Task: estimate the HSE result for tetragonal Zr2Pb3O7 (I4/mmm, No. 139) (pressurized to 6 GPa).
Answer: calculated smallest valence-to-conduction band gap at the same k-point 3.026 eV

Task: estimate the GGA-PBE result for Al4P2AsSb (Pmm2).
Answer: calculated smallest valence-to-conduction band gap at the same k-point 0.729 eV

Task: estimate the GGA-PBEsol result for 33R-SiC (R3m, No. 160) (uniaxial [0001] strain of -1.6%).
Answer: calculated smallest valence-to-conduction band gap at the same k-point 2.997 eV
Experiment gives unstrained SiC (3C, F-43m) a smallest direct gap of 6.0 eV (298 K).

Q: What does GW (G₀W₀@PBE) give for trigonal GaInP2 (P3m1, No. 156) (+1.5% shear, axes [11-20] and [1-100])?
A: The calculated smallest valence-to-conduction band gap at the same k-point is 1.335 eV.
Experimentally, unstrained Ga0.5In0.5P (alloy, F-43m) has a band gap of 1.9 eV (298 K, direct, random alloy (disordered Ga/In)).

Task: estimate the HSE06@PBE result for trirutile Ta2MgO6 (uniaxial [001] strain of +2.4%).
Answer: calculated smallest valence-to-conduction band gap at the same k-point 4.829 eV
In the lab, unstrained Ta2MgO6 (P42/mnm) shows a band gap of 4.28 eV (absorption edge in optical transmission).

Task: estimate the PBE0@PBE result for trigonal Sn2SSe3 (P-3m1, No. 164) (biaxial ε∥ = +1.5%, (0001) plane).
Answer: calculated smallest valence-to-conduction band gap at the same k-point 1.864 eV

Q: What does GW (G₀W₀@PBEsol) give for SrZrO2Te (P4/mmm)?
A: The calculated smallest valence-to-conduction band gap at the same k-point is 2.591 eV.

Q: What does HSEsol give for zinc-blende GaP (F-43m)?
A: The calculated smallest valence-to-conduction band gap at the same k-point is 2.792 eV.
Experimentally, it has a smallest direct gap of 2.78 eV (E0 end point of the alloy series).

Q: What does r²SCAN give for B2 CsBr?
A: The calculated smallest valence-to-conduction band gap at the same k-point is 5.175 eV.
When it is measured, the band gap is 7.3 eV.

Q: What does HSE06@PBE give for cubic HfSrO3 (Pm-3m, No. 221)?
A: The calculated smallest valence-to-conduction band gap at the same k-point is 5.857 eV.
When HfSrO3 (Pnma) is measured, the band gap is 6.1 eV (film, spectroscopic ellipsometry).

Task: estimate the HSE06@PBE result for B-Ta2O5 (C2/c, No. 15) (+4.5% shear, axes [001] and [010]).
Answer: calculated smallest valence-to-conduction band gap at the same k-point 5.208 eV
In the lab, unstrained Ta2O5 (Amm2) shows a band gap of 4.0 eV (powder, diffuse reflectance).

Q: What does LDA give for trigonal InAlGaP3 (P3m1, No. 156)?
A: The calculated smallest valence-to-conduction band gap at the same k-point is 0.951 eV.